At the r2SCAN+rVV10 level, the (100) surface of NiAgZn4 (C2/m) (17.2 Å film) shows a WF of 3.83 eV.
At the r2SCAN+D3(BJ)-ATM level, a Cd_Al center (site 1 of 2) in In3AlAs4 (Pm, No. 6) (1 in every 4 substituted) (remark: doubtful) shows a total spin moment per cell of 0.250 μB and a largest atomic spin magnetic moment of 0.056 μB.
At the PBEsol level, a neutral S vacancy (site 3 of 6) in Zn7S6Te (R3m) (42-atom cell, from the pure elements) shows a formation energy of 3.81 eV.
According to AM05+U, a Se_O center (site 1 of 2) in jimboite (Mn3B2O6) (1 in every 24 substituted) (remark: not the ground state) has a total spin moment per cell of 60 μB and a largest atomic spin magnetic moment of 4.676 μB.
According to HSE06, α-CuAlBr4 has a cell length a of 5.975 Å, a unit cell dimension c of 10.51 Å, a crystallographic density Dx of 3.629 g/cm^3, an average nearest-neighbor distance of 2.348 Å and a minimum distance between any two atoms of 2.317 Å. When it is measured, a = 5.732, c = 10.605 Å (single crystal, single-crystal X-ray diffraction).
According to HSE06, a Sn_In center in Pt8In2P (Cmmm, No. 65) (1 in every 6 substituted) (remark: doubtful: it includes the strain energy of another functional's geometry) has a substitution energy E_sub of -0.08 eV.
According to PBEsol, YZr5N6 (C2/m, No. 12) has a volume per atom of 12.1 Å3/atom.
At the optB86b-vdW level, Sn2Pt2S3Se5 (P3m1, No. 156) shows a mean density of states in a window of roughly ±0.4 eV centred on EF of 0.174 states/eV per atom.
At the PBEsol level, a Zn_Nb center in wolframite-type InNbO4 (1 in every 4 substituted) shows a total spin moment per cell of 3 μB and a largest atomic spin magnetic moment of 0.588 μB.
At the r2SCAN+rVV10 level, the (010) surface of PbCdSn2Te4 (C2/m) (6.6 Å film) shows a specific surface energy of 0.50 J m-2.
At the DD-RSH-CAM level, YAG (Y3Al5O12) shows a calculated largest gap near EF of 8.264 eV and a calculated HOMO-LUMO gap of 8.264 eV. As measured, Y3Al5O12 (Ia-3d) has a band gap of 6.6 eV (garnet).
At the HSE06 level, Mg4Zn4SeTe7 (Pmm2, No. 25) shows a volume per atom of 30.5 Å3/atom.
According to HSE06, a (110) slab of HfZr4Zn5 (P4/mmm, No. 123) (4.6 Å thick film) has a calculated band-gap energy of 0.00 eV.
According to PET-OMat-S (machine-learned potential), MgPb3S2SeTe (I4mm, No. 107) has a volume per atom of 28.7 Å3/atom.
According to HSE06, a (110) slab of Y4TaN5 (I4, No. 79) (5.3 Å thick film) has a mean density of states in a window of roughly ±0.2 eV centred on EF of 0.410 states/eV per atom.
At the v2-sregTM level, a Si_O center in powellite (CaMoO4) (1 in every 16 substituted) (remark: doubtful: the moment doesn't fit the electron count, so bands are partly filled on this k-mesh) shows a total spin moment per cell of 0.989 μB and a largest atomic spin magnetic moment of 0.684 μB.
According to r2SCAN0, YAgSeTe (C2/m, No. 12) has a calculated band-gap energy of 3.20 eV.
At the r2SCAN level, Mg3HfTi2N6 (C2/m, No. 12) shows an incompressibility of 212 GPa.
According to HSE06, a N_i^{0} center in Ni3Sb (Pm-3n, No. 223) (supercell size: 32 atoms) has a mean density of states in a window of roughly ±0.4 eV centred on EF of 0.479 states/eV per atom.
At the r2SCAN level, In5As2Sb3 (Imm2, No. 44) shows a formation energy of -0.29 eV/atom.
According to LDA, ZrCrB (P4/nmm, No. 129) has a lowest zone-center optical phonon frequency (negative if imaginary) of 191.4 1/cm.
At the r2SCAN level, a (100) film of ScMnSi (about 8 Å thick (on the ordered crystal's own axes)) shows a calculated band-gap energy of 0.00 eV.
According to HSE06+D3, MoWS2Se2 (P2/m, No. 10) has a median photon energy of the optical transitions of 5.184 eV and an energy of mixing ΔE_mix (reference states: WSSe and MoSSe, both in space group Pnnm) of -3.004 meV per atom.
According to r2SCAN, a Mn_Hf center in HfTi4Al2C3 (R3m, No. 160) (1 in every 4 substituted) has a mean density of states in a window of roughly ±0.4 eV centred on EF of 0.351 states/eV per atom, a spin polarization P close to the Fermi level of 8.97 %, a total spin moment per cell of 2.398 μB and a largest atomic spin magnetic moment of 2.723 μB.
According to r2SCAN, a neutral Hf-on-Sc antisite in ScHfN2 (R-3m) (28-atom cell) (remark: doubtful) has a mean density of states in a window of roughly ±0.4 eV centred on EF of 0.214 states/eV per atom.
According to SG4, a (100) slab of MoIr8 (I4/mmm, No. 139) (4.1 Å thick film) has a calculated band-gap energy of 0.00 eV.
According to HSE12s, Sb2SeTe2 (P2_1/m, No. 11) has a calculated minimum direct band gap of 0.568 eV. In experiments on Sb2SeTe2 (R-3m), the band gap is 0.34 eV (296 K, optical transmission).
According to r2SCAN, ScGaO3 (C2/c, No. 15) has a volume per atom of 11.8 Å3/atom.
At the HSE06 level, ScVO4 (C2/c, No. 15) shows a calculated largest gap near EF of 4.114 eV and a calculated HOMO-LUMO gap of 4.114 eV. When ScVO4 (I41/amd) is measured, the optical gap is 3.49 eV (77 K, lowest band of the luminescence excitation spectrum).
According to HSE06, a Br_I center in Cs2ThI6 (P-3m1, No. 164) (1 in every 18 substituted) has a cell length a of 8.602 Å, a unit cell dimension c of 7.164 Å, an average nearest-neighbor distance at the doped site of 2.803 Å and a ΔV/V (per-atom volumes) of -0.471 %.
At the r2SCAN level, V5S8 (C2/m, No. 12) shows a cell length a of 11.36 Å, a lattice constant b of 6.684 Å and a unit cell dimension c of 8.005 Å. In experiments on it, b = 6.65 Å (powder X-ray diffraction, on the paper's own axes).
At the PBEsol level, an Au_Pb center in PbZrO3 (Imma, No. 74) (1 in every 8 substituted) (remark: doubtful) shows a total spin moment per cell of 0.358 μB and a largest atomic spin magnetic moment of 0.093 μB.